compound, space group, system, method, remark, average volume per atom [Å3/atom], experiment
trigonal GaAlP2, "P3m1, no. 156", -, r2SCAN, -, 20.4, -
AlB2-type niobium diboride, "P6/mmm, no. 191", -, PET-OMAD-S (machine-learned potential), -, 9.1, -
orthorhombic LaAg3In2, "Cmmm, no. 65", -, PET-MAD-S 1.6 (machine-learned potential), -, 22.3, -
cubic Cs2KAgF6, "Fm-3m, no. 225", -, OFR2, -, 19.0, volume 19.31 Å³/atom (diffraction)
orthorhombic NbZr3, "Pmm2, no. 25", -, PBEsol, -, 20.9, -
CoGaAl2, Cmcm, -, LDA, -, 13.5, -
orthorhombic Hf2ZrTiO8, "Cmmm, no. 65", -, r2SCAN, -, 12.0, -
cubic RhSbSe, "P213, no. 198", -, r²SCAN+rVV10, -, 19.9, -
rhombohedral YAuSe2, "R-3m, no. 166", -, MACE-MPA-0 (machine-learned potential), -, 31.4, -
ZnPt5P, P4/mmm, -, HSEsol, -, 14.6, -
tetragonal HfNi2Si2, "I4/mmm, no. 139", +2% uniaxial strain along [001], r2SCAN, -, 13.4, -
Li2InAlSeS3, P1, +1.6% biaxial strain in the (001) plane, PBEsol, -, 22.0, -
monoclinic CsRbLi2Sn2S4, "Cm, no. 8", -, PBE0, doubtful: it relaxed to a cell whose proportions differ from the given one's by over 8%, 29.5, -
SeO2, P42/mbc, -, MACE-MPA-0+D3(BJ) (machine-learned potential), -, 14.8, "volume 14.65 Å³/atom (173 K, diffraction)"
monoclinic AgSb3S6, "C2/m, no. 12", -, PET-OMAD-S (machine-learned potential), -, 22.3, -
cubic La2CdSi, "Fm-3m, no. 225", -, MACE-MPA-0 (machine-learned potential), -, 27.6, -
diamond (carbon), -, +1.2% biaxial strain in the (110) plane, r2SCAN, -, 5.8, "unstrained C (Fd-3m): volume 5.67 Å³/atom (303 K, diffraction)"
monoclinic GaSn3C3N, "Pm, no. 6", -, BEEF-vdW, -, 15.5, -
Fe2P-type barium chloride, -, -, PBEsol, -, 28.1, BaCl2 (Fm-3m): volume 32.95 Å³/atom (diffraction)
tetragonal HgZnSe2, "P-4m2, no. 115", at 1.5 GPa, PET-MAD-S 1.6+D3(BJ) (machine-learned potential), -, 24.9, -
trigonal ZrNiZnAl, "P-3m1, no. 164", -, r²SCAN+rVV10, -, 15.4, -
monoclinic ScHOSe, "P21/m, no. 11", -, mBEEF, -, 14.7, -
SrLa, P-6m2, -, r2SCAN, -, 45.1, -
orthorhombic TiV2Co6Sn3, "Immm, no. 71", at 4 GPa, r2SCAN, -, 13.3, -